Calculated properties

Q: What does r2SCAN+rVV10 give for Pt2ZnAl in P4/mmm?
A: The magnetic moment is 0.00 μB per atom.

Task: estimate the r²SCAN result for TaRhGe in F-43m.
Answer: magnetic moment 0.00 μB per atom

Task: estimate the r²SCAN result for Zr4Ru2N in Fd-3m.
Answer: magnetic moment 0.00 μB per atom

Task: estimate the HSE06 result for SnGe9 in I-4.
Answer: magnetic moment 0.00 μB per atom

Q: What does HSE06 give for RhOsSbTeS2 in P2_1?
A: The calculated energy gap is 1.21 eV.

Task: estimate the PBEsol result for the (01-15) facet of YHf2ZrN4 in R-3m.
Answer: specific surface energy 1.95 J m⁻²

Task: estimate the HSE06 result for Cs2MnSe2 in Ibam.
Answer: calculated minimum direct band gap 3.43 eV

Q: What does r²SCAN give for Na2Mn13Ge3 in I4/mmm?
A: The density is 5.29 g/cc, the decomposition energy (negative if stable) is 24 meV per atom, the cohesive energy of the solid is 3.18 eV per atom and the density of states at the Fermi level is 0.40 per eV per atom.

Q: What does r²SCAN give for Zr2VAl3 in Cmcm?
A: The formation enthalpy is -0.53 eV per atom.

Q: What does r²SCAN give for Ba7LaTa15TcO48 in P3?
A: The density is 7.02 g/cc, the decomposition energy (negative if stable) is 30 meV per atom and the cohesive energy of the solid is 7.10 eV per atom.

Task: estimate the r²SCAN result for the (102) surface of InP3N6 in I-42d (remark: may be polar).
Answer: specific surface energy 2.09 J m⁻²

Q: What does r2SCAN+rVV10 give for NbSeS2 in P-1?
A: The density is 4.87 g/cc, the decomposition energy (negative if stable) is 35 meV per atom and the cohesive energy of the solid is 4.79 eV per atom.

Task: estimate the r2SCAN+rVV10 result for Pb3CdS4 in C2/m.
Answer: hydrogenic donor ionization energy E_D 0.7 meV, a_B* of a hydrogen-like donor 114.8 Å and ε_static (point-charge screening) 83.0

Task: estimate the HSE06 result for SrGa2O4 in P21/c.
Answer: calculated energy gap 4.92 eV
Experimentally, SrGa2O4 (phase not stated) has an optical gap of 4.7 eV (optical absorption).

Q: What does an estimate of Eu²⁺'s light (r2SCAN+U ΔSCF and a learned potential's force constants) give for Sr5(PO4)3Cl in P63/m?
A: The estimated Stokes shift of divalent europium luminescence is 0.35 eV and the estimated spectral width of the luminescence band of divalent europium at 300 K is 238 meV.

Q: What does r2SCAN+rVV10 give for ZrSn2N4 in P4_122?
A: The magnetic moment is 0.00 μB per atom.

Q: What does r2SCAN+rVV10 give for the (01-1) facet of In2SiS3 in P-1?
A: The specific surface energy is 0.20 J m⁻².

Q: What does r²SCAN give for a neutral oxygen vacancy (V_O) in Li3Mn3O8 in R-3m?
A: The ΔM_tot per vacancy is 2 Bohr magnetons.

Q: What does r2SCAN+rVV10 give for Ra3SnSi3Se in Cm?
A: The cell volume per atom is 33.9 Å³ per atom.

Q: What does r²SCAN give for RbTl3V2O7 in P-3m1?
A: The cell volume per atom is 18.5 Å³ per atom.

Q: What does r²SCAN give for InSnO2 in R-3m?
A: The cell volume per atom is 15.8 Å³ per atom.

Task: estimate the r2SCAN+rVV10 result for CHP in R3m.
Answer: sliding energy barrier 1.54 meV Å⁻²

Q: What does r²SCAN give for the (01-12) facet of Ag2Al3C in P-3m1?
A: The vacuum work function is 4.02 eV.

Task: estimate the PBEsol result for the (113) surface of RbLa4InTe4 in P2/m.
Answer: vacuum work function 3.28 eV

Q: What does r²SCAN give for Th2O2S in P-3m1?
A: The modulus of rigidity (G) is 68 GPa and the Young's modulus is 177 GPa.

Task: estimate the vdW-DF3-opt2 result for Tl2Ge7S8 in P2_1/c.
Answer: formation enthalpy -0.32 eV per atom

Q: What does r²SCAN give for Ba3MgSi2O8 in P-3m1?
A: The bulk elastic modulus is 103 GPa.

Task: estimate the r2SCAN+rVV10 result for Zn3SnAs2Te2 in P-4m2.
Answer: cell volume per atom 26.5 Å³ per atom

Task: estimate the r²SCAN result for thallium metavanadate in Pbcm.
Answer: formation enthalpy -2.10 eV per atom

Task: estimate the HSE06 result for GeAs in I41/a.
Answer: calculated energy gap 0.17 eV
In the lab, GeAs (monoclinic layered, C2/m) shows a band gap of 0.8 eV (single crystal, 77 K, scanning tunnelling spectroscopy).

Task: estimate the r2SCAN+rVV10 result for CsScZr2N4 in P63/mmc.
Answer: density 6.00 g/cc and cohesive energy of the solid 6.21 eV per atom

Task: estimate the r²SCAN result for the (001) facet of MnNb35N18 in Cm.
Answer: specific surface energy 2.76 J m⁻²